Calculated properties

| compound | symmetry | case | measured | functional | V/N [Å^3/atom] |
|---|---|---|---|---|---|
| rock-salt HgS | Fm-3m | at 8 GPa | HgS (F-43m) at ambient pressure: volume 25.05 Å³/atom (diffraction) | PBEsol+D3(BJ)+SOC | 18.2 |
| B2 CoFe | - | under 15 GPa | CoFe (Pm-3m) at ambient pressure: volume 11.66 Å³/atom (diffraction) | r2SCAN meta-GGA | 10.7 |
| PbCdSe2 | R-3m | - | - | DFT-LDA | 24.3 |
| C3 Nb3 Si1 V1 | #156 | -3% axial strain in the [11̄00] direction | - | r2SCAN meta-GGA | 11.9 |
| Ga1 In3 S1 Se3 | #156 | (0001)-plane biaxial strain: +0.75% | - | PBE+D3(BJ) | 27.7 |
| Mo1 S1 Se3 W1 | #156 | - | - | PBE+D3(BJ) | 19.1 |
| cubic CsSnCl3 | Pm-3m | - | volume 33.35 Å³/atom (diffraction) | RPBE | 37.9 |
| Ag2 Ni1 Sn1 | #6 | (001)-plane biaxial strain: +2.25% | - | PW91 | 17.8 |